B$_3$AsO$_6$ (P2$_1$2$_1$2$_1$)
functional: r2SCAN+rVV10
mean atomic volume: 12.9 A^3/atom

barium pyrovanadate (C2/c)
functional: DFT (r2SCAN)
E$_{ST}$(h⁺): 0.66 eV
ε$_{STH}$ − ε$_{VBM}$: 1.56 eV
O-centered hole polaron level depth: 1.56 eV

La$_4$Cu$_2$O (I4/mmm)
functional: DFT (r2SCAN)
ρ$_{calc}$: 6.49 g/cc
formation energy ΔE$_{cp}$ relative to the most competing phases: 45 meV per atom
atomization energy per atom: 4.69 eV/atom
density of states at the Fermi level: 0.88 per eV per atom

chalcopyrite copper indium telluride
functional: r2SCAN+rVV10
mean atomic volume: 29.8 A^3/atom
measured: volume = 29.33 Å³/atom (diffraction)

Li3AsSe4 (I-42m)
functional: r2SCANh
magnetization M: 0.00 μB per atom

Ca$_6$Au$_5$(112) surface (Immm)
functional: DFT (r2SCAN)
workfunction: 2.82 eV

HfPd$_2$Ag$_2$ (Cmmm)
functional: DFT-PBEsol
mean atomic volume: 16.2 A^3/atom

Bi4AuTe3 (R-3m, rhombohedral)
functional: r2SCAN+D4
rigidity modulus: 16 GPa
modulus of elasticity: 42 GPa

Ca2Pt(OH)2S2 (C2/m)
functional: hybrid DFT (HSE06)
computed min. direct gap: 2.28 eV

CuVO3 (R3c)
functional: r2SCAN+U
computed E$_g$: 0.97 eV

Hf$_2$Zr$_2$TiC$_3$N$_2$ (Cm)
functional: DFT (r2SCAN)
mean atomic volume: 12.0 A^3/atom

ZrAl$_2$Si(112) surface (Pmma)
functional: DFT (r2SCAN)
workfunction: 4.08 eV

ZnBeF4 (I41/amd)
functional: PBE0
magnetization M: 0.00 μB per atom

Lu$_2$Hf$_3$N$_6$ (C2/m)
functional: DFT-PBEsol
mean atomic volume: 13.0 A^3/atom

Co12Pt17 (I-43m), (110) surface
functional: DFT (r2SCAN)
specific surface energy: 1.78 J m-2

Sr$_3$Sc$_2$Si$_3$O$_{12}$ (Ia-3d)
functional: DFT (r2SCAN)
ρ$_{calc}$: 4.23 g/cc
formation energy ΔE$_{cp}$ relative to the most competing phases: 4 meV per atom
atomization energy per atom: 6.47 eV/atom

WPt$_4$(231) surface (I4/m)
functional: DFT (r2SCAN)
specific surface energy: 2.22 J m-2

FeB-type manganese monoboride
functional: DFT (r2SCAN)
ρ$_{calc}$: 6.56 g/cc
formation energy ΔE$_{cp}$ relative to the most competing phases: -81 meV per atom
atomization energy per atom: 5.18 eV/atom
density of states at the Fermi level: 0.19 per eV per atom
measured: density = 6.45 g/cm³ (FeB type, directly measured, not X-ray, direct density measurement)

Pd$_3$Cu$_2$(105) surface (I4/mmm)
functional: DFT (r2SCAN)
energy of fluorine adsorption with the regularized-restored SCAN (r²SCAN) functional: -0.02 eV

Ca$_2$MgRh$_2$ (Immm)
functional: DFT (r2SCAN)
mean atomic volume: 21.2 A^3/atom

Zn$_9$Ge$_8$Ta$_2$O$_{30}$ (R3)
functional: DFT (r2SCAN)
formation enthalpy: -1.92 eV/atom

ordered Hg$_{0.5}$Cd$_{0.5}$Te (I-42d)
functional: r2SCAN+rVV10
mean atomic volume: 34.7 A^3/atom

CsNaLiSb (P2$_1$/m)
functional: r2SCAN+rVV10
mean atomic volume: 34.2 A^3/atom

Ba2InBi2F (P42/mcm)
functional: r2SCAN+rVV10
ρ$_{calc}$: 6.79 g/cc
atomization energy per atom: 3.82 eV/atom

indium monotelluride-I(110) surface
functional: DFT (r2SCAN)
remark: may be polar
specific surface energy: 0.38 J m-2

CsAg (Cmcm)
functional: HSE06+D3
formation enthalpy: 0.16 eV/atom

SrZn$_{12}$(210) surface (Fm-3c)
functional: DFT (r2SCAN)
specific surface energy: 1.10 J m-2

Ba$_3$Al$_2$P$_4$ (Pnma)
functional: DFT (r2SCAN)
computed E$_g$: 1.61 eV

AlGeAsO$_6$ (P4$_2$nm)
functional: G0W0@r2SCAN (with r2SCAN's spin-orbit coupling added)
computed smallest direct gap from G0W0 with spin-orbit coupling: 4.86 eV
computed difference between the direct and fundamental band gaps (G0W0+SOC): 0.00 eV

Cu$_{17}$AlP$_9$ (Pmm2)
functional: DFT (r2SCAN)
formation enthalpy: -0.14 eV/atom

TlNi$_{15}$AlSi$_7$O$_{32}$ (Cm)
functional: r2SCAN+U
rigidity modulus: 97 GPa
modulus of elasticity: 253 GPa

ZnIn2TiO6 (Ibca)
functional: hybrid DFT (HSE06)
computed min. direct gap: 3.89 eV
computed SOC-corrected band gap: 3.83 eV
ρ$_{calc}$: 6.17 g/cc
formation energy ΔE$_{cp}$ relative to the most competing phases: 92 meV per atom